Computed values

When Cr₃MoO₈ [Cmmm] (1.5 GPa) is calculated with SevenNet-0 (machine-learned potential), the cell volume per atom is 11 Å3/atom.
When WSn2S6 [P-3m1] is calculated with rVV10, the cell volume per atom is 22 Å3/atom.
When a two-dimensional (2D) nanosheet of boron antimonide is calculated with WC, the calculated minimum direct band gap is 0.336 eV.
When a two-dimensional (2D) nanosheet of cobalt dichloride is calculated with PBEsol, the highest spin moment of any atom is 2.524 Bohr magnetons.
We ran r2SCAN on elemental lead [Fm3̄m] and found that its N(E) within ~0.2 eV of EF is 0.487 states/eV per atom and its average vF is 14.54 10⁵ m/s.
When GeO₈Si₂Sn [Pmmm] is calculated with LDA, the calculated minimum direct band gap is 2.042 eV.
We ran optB86b-vdW on GeS₂Sc₂Te₂ [R3m] and found that its N(E) within ~0.2 eV of EF is 0.935 states/eV per atom.
We ran SCAN on RhSc [Pm3̄m] (at the lattice parameters of YRh) (remark: doubtful) and found that its average vF is 4.625 10⁵ m/s.
We ran PBEsol on BGa₂InN₄ [Cm] and found that its unit-cell edge length a is 11.46 angstrom, its lattice parameter b is 3.106 angstrom, its c is 5.415 angstrom, its density is 6.163 g cm⁻³, its ⟨dNN⟩ is 1.774 angstrom and its interaxial angle β in the conventional cell is 116.1 deg.
When Ba2ZrTiO6 [P4mm] (-1.2% biaxial strain in the (001) plane) is calculated with r2SCAN+rVV10, the calculated minimum direct band gap is 2.528 eV.
We ran PBE on lutetium(III) fluoride [Pm3̄m] (at the lattice parameters of ScF₃) and found that its lowest zone-center optical phonon frequency (negative if imaginary) is -72.00 cm⁻¹, its average ε∞ is 2.013, its mean long-wavelength refractive index is 1.419 and its linear birefringence (e-ray index minus o-ray index) is 0.000. When unstrained LuF3 (Pnma) is measured, the electronic permittivity is 2.367 (along b, 295 K, polarized infrared reflectance) and the refractive index is 1.525 (at 589 nm).
We ran HSE06@PBE on CdMgS₂ [R3m] (-2% isotropic strain within the (0001) plane) and found that its calculated band-gap energy is 2.9 eV.
When AlN₂Sc [R3̄m] is calculated with PBE, the lowest zone-center optical phonon frequency (negative if imaginary) is 205.2 cm⁻¹ and the average ε∞ is 8.042.
When BT2 [C2] (-3.6% (100) biaxial strain, out-of-plane dimension fixed) is calculated with r2SCAN, the calculated minimum direct band gap is 2.890 eV.
We ran RPBE on Ni₄PdPt [R3̄m] (remark: doubtful: it includes the strain energy of another functional's geometry) and found that its formation energy per atom is 0.3 eV/atom.
When Ga6AlInP8 [Pm] (+1.6% uniaxial strain along [010]) is calculated with CHGNet 0.3.0+D3(BJ) (machine-learned potential), the strain energy is 0.648 meV per atom and the uniaxial stress σ (positive in tension) is 0.614 GPa.
When BIn₂N₃ [P6₃mc] is calculated with mBJ, the hole effective mass mh* harmonically averaged over directions is 0.405 m_e.
When half-Heusler HfNiPb is calculated with WC (remark: doubtful: the gap is so narrow that the bands may be inverted), the hole effective mass mh* harmonically averaged over directions is 0.463 m_e.
When CaSrZr2O6 [P4/mmm] is calculated with PBEsol, the unit-cell edge length a is 4.117 angstrom, the c is 8.233 angstrom, the density is 4.832 g cm⁻³, the ⟨dNN⟩ is 2.224 angstrom, the minimum distance from O to its nearest neighbors is 2.042 angstrom and the maximum first-shell bond length around oxygen is 2.075 angstrom.
When a two-dimensional (2D) nanosheet of HfSSe₃V is calculated with r2SCAN, the magnetic moment per atom is 0.2 μ_B/atom.
We ran PET-MAD-S 1.6 (machine-learned potential) on HfPtSi [Pnma] and found that its shear modulus (VRH average) is 84.83 GPa and its Young's modulus (Voigt–Reuss–Hill average) is 219.5 GPa.
When wurtzite GaN [P63mc] (+1.6% biaxial strain in the (10-10) plane) is calculated with GFN1-xTB (tight binding), the lowest zone-center optical phonon frequency (negative if imaginary) is 98.09 cm⁻¹.
We ran PBE+U on BiGd₈Sb₅ [I4̄] and found that its magnetic moment per atom is 4.4 μ_B/atom.
We ran PBE on Al₃AsPSb [P3m1] and found that its cell volume per atom is 25 Å3/atom.